First-principles data

AlAs, slab model of the (110) surface, ≈12-Å-thick layer by PBE0@PBE → ionization energy 6.10 eV
B4N3P (Cm), (010) surface, 4.1 Å film by HSE06@PBE → ionization energy 6.81 eV
(100)-oriented ordered Si₀.₅Ge₀.₅ surface (I4̄m2), hydrogen-terminated film, 7.8 Å thick by PBE0@PBE → ionization energy 5.28 eV
W3S5Te (Cm), sheet, 2 layers by HSE06@PBE (remark: doubtful) → ionization energy 4.51 eV
(112̄0)-oriented B₂NP surface (R3m), 7.2 Å thick film by GGA-PBEsol → ionization energy 5.03 eV
(110)-oriented thortveitite-type In₂Ge₂O₇ surface (C2/m), 5.3 Å thick film by GGA-PBE → ionization energy 7.40 eV
(001)-oriented rocksalt CaS surface (Fm3̄m), 8.5 Å thick film by AM05 → ionization energy 4.76 eV
(101)-oriented NaGaTe₂ surface (I4/mcm), 10.4 Å thick film by HSE06@PBE → ionization energy 5.33 eV
ZrSnS4 (P2/m), sheet, 3 layers by rVV10 → ionization energy 6.65 eV
Sn₃Se₃S₂O, isolated sheet by GGA-PBEsol → ionization energy 6.12 eV
GeCrTe₃, isolated sheet by HSE → ionization energy 5.33 eV
In₆Se₅S (Cm), isolated sheet, layer number N = 1 by vdW-DF-cx → ionization energy 6.07 eV
2H-WTe₂ (P6₃/mmc), isolated sheet, 2 ML by LDA → ionization energy 4.86 eV
(001)-oriented wolframite-type InTaO₄ surface, 10.3 Å thick film by GGA-PBEsol → ionization energy 6.76 eV
(110)-oriented AlSb surface, 17.6 Å thick film by HSE06@PBE → ionization energy 5.13 eV [lab value: ionisation energy = 5.22 eV ((110) face)]
GaAl2P3 (Imm2), (010) surface, 17.4 Å film by r²SCAN → ionization energy 5.82 eV